First-principles data

| crystal | space group | case | measured | method | remark | result |
|---|---|---|---|---|---|---|
| C14H14Cl2HgN2O | P-1, triclinic | - | - | rVV10 | doubtful: the cell isn't fully relaxed | conduction-band effective mass 2.97 m₀ |
| Fe7Ni | Fm-3m | - | - | SevenNet-l3i5 (machine-learned potential) | not the ground state | bulk modulus K 154 GPa |
| Mg4ZrAg5 | P4/mmm | - | - | GGA-PBEsol | - | density of states N(E) averaged over approximately EF ± 0.2 eV 0.472 states/eV per atom; arithmetic mean of the Voigt and Reuss shear moduli 34.81 GPa; aggregate Young's modulus Y (VRH) 91.20 GPa; elastic stiffness c11 107.6 GPa; elastic stiffness c12 63.49 GPa; elastic stiffness c13 70.44 GPa |
| GeMn2F6 | P-31m, trigonal | - | - | MACE-MPA-0 (machine-learned potential) | - | elastic stiffness c44 29.92 GPa; Voigt-Reuss-Hill Poisson ratio ν_VRH 0.354; polycrystalline longitudinal elastic wave velocity vl 5.475 km/s; S-wave velocity of the polycrystalline material 2.606 km/s; ΘD (elastic) 354.5 K |
| Al5InP2As4 | P3m1, trigonal | - | - | HSE | - | unit cell dimension a 4.011 Å; lattice constant c 19.70 Å; mass density 3.698 g/cm^3; mean nearest-neighbor separation 2.431 Å; minimum distance from As to its nearest neighbors 2.438 Å; longest As bond length in the first coordination shell 2.626 Å |
| GaInCu2O4 | R-3m, rhombohedral | - | - | r²SCAN | - | mean atomic volume 12.3 A^3/atom |
| carbon diselenide | P42/mnm, tetragonal | - | - | G0W0+BSE | - | Eb (lowest direct exciton) 1.478 eV; lowest dipole-allowed exciton energy 2.915 eV; 589 nm refractive index with excitonic contributions included 2.124 |
| InBi3Te6 | R3m, rhombohedral | - | - | PET-OMAD-S+D3(BJ) (machine-learned potential) | - | mean atomic volume 30.6 A^3/atom |
| Al4Pt2V | R-3m, rhombohedral | +3% strain along the [1-100] axis, no transverse cell relaxation | - | PBEsol+DMFT | not the ground state | max. long-lived d moment (PM state) 2.541 μ_B; largest equal-time local magnetic moment of any d shell 2.939 μ_B |
| Al5RhNiCo2Ru | Amm2, orthorhombic | - | - | r²SCAN | - | mass density 6.994 g/cm^3; mean nearest-neighbor separation 2.477 Å; unit cell dimension a 2.965 Å; b-axis lattice constant 4.064 Å; lattice constant c 20.31 Å; average Rh-site bond length (14 nearest neighbors) 2.692 Å |
| AlFe5 | C2/m, monoclinic | ferromagnetically ordered | - | r²SCAN | - | magnetization M 2.09 Bohr magnetons per atom |
| CuBaSeF | P4/nmm, tetragonal | constrained to the SrCuSeF lattice | CuBaSeF (P4/nmm): band gap 3.0 eV (298 K, bulk sample, undoped) | GW (G0W0@HSE06) | - | calculated direct band gap 2.697 eV |
| Ge2ZrSnO6 | Pm, monoclinic | - | - | LAK | - | calculated direct band gap 3.385 eV |
| Sb2SeS2 | - | atomically thin sheet, -1.5% in-plane biaxial strain | - | HSE06@PBE | - | E_vac − E_VBM 5.53 eV |
| Ti3Si5Ge | C2, monoclinic | uniaxially strained by -2.25% along [100] | - | r²SCAN | - | calculated band gap Eg 0.00 eV |
| Mn2SmGe2 | I4/mmm, tetragonal | - | saturation moment per atom 0.68 μB (powder, 1.5 K, magnetisation to 7 T) | r²SCAN | - | magnetization M 2.73 Bohr magnetons per atom |
| CISb | Pmmn, orthorhombic | - | - | rev-vdW-DF2 | - | conduction-band effective mass 0.63 m₀ |
| Sn2S3Te | P3m1, trigonal | +3% strain along the [1-100] axis, no transverse cell relaxation | - | SCAN | - | density of states N(E) averaged over approximately EF ± 0.2 eV 0.230 states/eV per atom |
| CuAl2SbSe2 | I-4m2 | - | - | PET-MAD-S 1.6 (machine-learned potential) | - | elastic stiffness c44 39.55 GPa; Voigt-Reuss-Hill Poisson ratio ν_VRH 0.292; polycrystalline longitudinal elastic wave velocity vl 4.642 km/s; S-wave velocity of the polycrystalline material 2.517 km/s; ΘD (elastic) 289.5 K |
| LuInO3 | R3c | - | - | HSE | - | bulk modulus K 166 GPa |
| Ag4MnNiGe2S8 | Amm2 | - | - | GGA-PBEsol | - | mean atomic volume 20.4 A^3/atom |
| Ga3Y | Pm-3m, cubic | - | - | DFT-LDA | - | density of states N(E) averaged over approximately EF ± 0.4 eV 0.383 states/eV per atom |
| Al5BNP3As2 | Pm, monoclinic | - | - | GGA-PBEsol | - | bulk modulus K 93 GPa |
| CuCaTe2 | P4/mmm, tetragonal | - | - | r²SCAN | - | mean atomic volume 27.4 A^3/atom |
| Mn2NiCo | P-6m2, hexagonal | - | - | HSE | doubtful: the run may have ended in a false, metastable or unconverged electronic or spin state | bulk modulus K 289 GPa |
| Cd4STe3 | P-43m, cubic | constrained to the Hg4STe3 lattice | - | PBEsol+D3(BJ) | - | conduction-band effective mass 0.06 m₀ |
| SnHfSr2S6 | P4mm, tetragonal | - | - | GGA-PBEsol | - | calculated band gap Eg 0.00 eV |
| face-centered cubic elemental ruthenium | - | ε_biax = +1% in the (111) plane | unstrained Ru (P63/mmc): volume 13.55 Å³/atom (diffraction) | rSCAN | - | mean atomic volume 13.8 A^3/atom |
| C4H8N10O8 | P-1, triclinic | - | - | rVV10 | doubtful | conduction-band effective mass 4.46 m₀ |
| GaZnNi4Hf2 | P-3m1, trigonal | - | - | r²SCAN | - | ΔEf -0.53 eV/atom |
| NbLi7O6 | R3, rhombohedral | ε_biax = -1% in the (11-20) plane | - | r²SCAN | - | hole eff. mass (directional harmonic avg.) 1.255 m₀; total energy per atom referenced to zero strain 1.556 meV per atom; average of the two in-plane principal stresses (tension taken as positive) -2.120 GPa |
| KScSeTe | R3m | - | - | r²SCAN | - | mean atomic volume 29.3 A^3/atom |